First-principles data

| formula | symmetry | system | method | remark | result | experimental value |
|---|---|---|---|---|---|---|
| Y3PdAg2 | C2/m | - | r2SCAN | - | electronic DOS in a window of about ±0.4 eV centered on the Fermi energy 0.647 states/eV per atom | - |
| ScTe | P63/mmc | at 3 GPa | MS2 | - | electronic DOS in a window of about ±0.2 eV centered on the Fermi energy 0.505 states/eV per atom | - |
| Hg2ZnSeTe2 | Imm2 | uniaxially strained by -1.2% along [100] | r2SCAN | - | strain-induced change in total energy 0.666 meV per atom; longitudinal stress in uniaxial tension (+) or compression (−) -0.576 GPa | - |
| Sr6Ag3AlSn2 | C2 | - | HSE06 | - | volume per atom 33.7 Å^3/atom | - |
| Al5AsSb4 | Imm2 | at 2 GPa | DD-r2SCANH | - | theoretical smallest direct gap 1.592 eV | - |
| SnS2 | R-3m | +4.5% [1-100] uniaxial strain, lateral dimensions fixed | optB88-vdW | - | strain-induced change in total energy 15.81 meV per atom; longitudinal stress in uniaxial tension (+) or compression (−) 4.540 GPa | - |
| SrCaLa2Pt | P4/mmm | - | MACE-MPA-0 (machine-learned potential) | - | frequency of the lowest Γ-point optical mode (negative values denote imaginary frequencies) 35.74 cm-1 | - |
| CsRbH2I4 | I422 | - | WC | - | bulk modulus B0 9 GPa | - |
| Cs4Pt2S2TeSe | Cm | - | r2SCAN+D3(BJ)-ATM | - | theoretical smallest direct gap 1.566 eV | - |
| ZrTaSi | Fmmm | - | optB86b-vdW | - | theoretical bandgap 0.00 eV | - |
| HfNbC2 | R-3m | - | PBEsol | - | electronic DOS in a window of about ±0.2 eV centered on the Fermi energy 0.314 states/eV per atom; Fermi-surface average of vF 6.400 10⁵ m/s; ħω_p (directional average) 5.691 eV; Drude ħω_p (ab-plane component) 5.573 eV; unscreened plasma frequency along c 5.921 eV; ρ0λ averaged over transport directions 10.67 10⁻¹⁶ Ω m² | - |
| rhombohedral perovskite KNbO3 | - | uniaxially strained by +0.5% along [1-100] | PBEsol | doubtful: the cells may differ in a second way, such as a distortion that only some of them made, so their differences needn't come from the stated change; without LO-TO splitting | highest phonon wavenumber at q = 0 (without LO–TO splitting) 570 cm-1 | unstrained KNbO3 (R3m): highest zone-centre phonon = 600 cm⁻¹ (A1(TO) frequency) |
| ordered In0.5Al0.5P0.5As0.5 | P3m1 | [1-100]–[0001] shear strain: +4.5% | PBEsol | doubtful | ⟨ε∞⟩ 10.41; orientationally averaged refractive index in the long-wavelength limit 3.226 | - |
| CoPt2Cu | P4/mmm | - | SCAN | - | electronic DOS in a window of about ±0.2 eV centered on the Fermi energy 0.626 states/eV per atom; Fermi-surface average of vF 5.133 10⁵ m/s; spin polarisation near the Fermi level -43.34 %; largest atomic spin magnetic moment 2.234 μ_B | - |
| Rb2SeCl4IBr | I4mm | (110) in-plane biaxial strain of +1.2% | r2SCAN | - | εzz (z normal to the (110) plane) -1.021 % | - |
| L10 FePt | P4/mmm | - | r2SCAN | - | electronic DOS in a window of about ±0.2 eV centered on the Fermi energy 0.612 states/eV per atom; Fermi-surface average of vF 5.417 10⁵ m/s; spin polarisation near the Fermi level -56.09 %; largest atomic spin magnetic moment 3.295 μ_B | ordered moment = 2.8 μB (for Fe, by neutron diffraction, on a bulk sample) |
| KRb2InCl6 | R-3 | cell parameters taken from Cs2KInCl6 | PBEsol | without LO-TO splitting | highest phonon wavenumber at q = 0 (without LO–TO splitting) 265 cm-1 | - |
| AuGa4AlSb6 | P3m1 | - | r2SCAN | - | electronic DOS in a window of about ±0.4 eV centered on the Fermi energy 0.247 states/eV per atom | - |
| Zn2TiSnO6 | R3 | cell parameters taken from Zn2HfSnO6 | PBEsol | - | theoretical smallest direct gap 2.480 eV | - |
| Ba2Sr2AsSbBr2 | P2/m | - | HSE06 | - | volume per atom 38.7 Å^3/atom | - |
| ordered Mg0.5Hg0.25Zn0.25S | P3m1 | - | PBEsol | - | theoretical bandgap 1.11 eV | - |
| Li2ZnBrCl3 | Cm | - | PET-OMAD-S+D3(BJ) (machine-learned potential) | - | vt (polycrystal) 1.663 km/s; Debye temperature from elastic wave velocities 198.2 K | - |
| YSeCl | Pmmn | - | rVV10 | - | volume per atom 28.9 Å^3/atom | - |
| 3R-WSe2 | R3m | (0001)-plane biaxial strain: +1%, cell clamped out of plane | rev-vdW-DF2 | - | strain-induced change in total energy 2.350 meV per atom; mean in-plane stress σ∥ (positive = tensile) 2.223 GPa | - |